{"compound": "L12 Fe3Ga", "space_group": "Pm-3m", "system": "-0.75% uniaxial strain along [111]", "method": "PBEsol+SOC", "net moment [μB per atom]": 1.71}
{"compound": "cubic H6Li3Re", "space_group": "Fm-3m", "method": "r2SCAN meta-GGA", "net moment [μB per atom]": 0.20}
{"compound": "orthorhombic CMn2", "space_group": "Pnnm", "system": "magnetic ordering: 90° spiral", "method": "r2SCAN meta-GGA", "net moment [μB per atom]": 0.00}
{"compound": "cubic Hg3MnSe4", "space_group": "P-43m", "system": "+1% (111) biaxial strain", "method": "HSE06 hybrid DFT", "net moment [μB per atom]": 0.62}
{"compound": "CmO2", "space_group": "Fm-3m", "system": "-1.5% biaxial strain in the (111) plane, other dimensions held", "method": "PBEsol+SOC", "net moment [μB per atom]": 1.86}
{"compound": "tetragonal MnMoNbV", "space_group": "P42/mmc", "system": "in the unit cell of VWMoMn", "method": "rVV10", "net moment [μB per atom]": 0.00}
{"compound": "monoclinic C4H8CuN2O4", "space_group": "P21/c", "system": "P = 6 GPa", "method": "r²SCAN+D3(BJ)", "net moment [μB per atom]": 0.05}
{"compound": "Ba2LuRuO6", "space_group": "Fm-3m", "system": "started as P-1", "method": "SOGGA", "remark": "not the ground state; doubtful: differences from other cells or methods may come from unequal k-meshes, smearings or other settings", "net moment [μB per atom]": 0.29}
{"compound": "FePO", "space_group": "P21/c", "method": "TASK", "net moment [μB per atom]": 0.33}
{"compound": "C15 Fe2Zr", "system": "in the unit cell of NpFe2", "lab value": "unstrained Fe2Zr (Fd-3m): saturation moment per atom 1.047 μB (4.2 K, saturation magnetization)", "method": "r²SCAN+SOC", "net moment [μB per atom]": 1.08}
{"compound": "Ta2VFe3", "space_group": "R-3m", "system": "spins parallel", "method": "HISS", "net moment [μB per atom]": 1.12}
{"compound": "tetragonal F4Gd3S2", "space_group": "I4/mmm", "method": "HSE06 hybrid DFT", "net moment [μB per atom]": 2.34}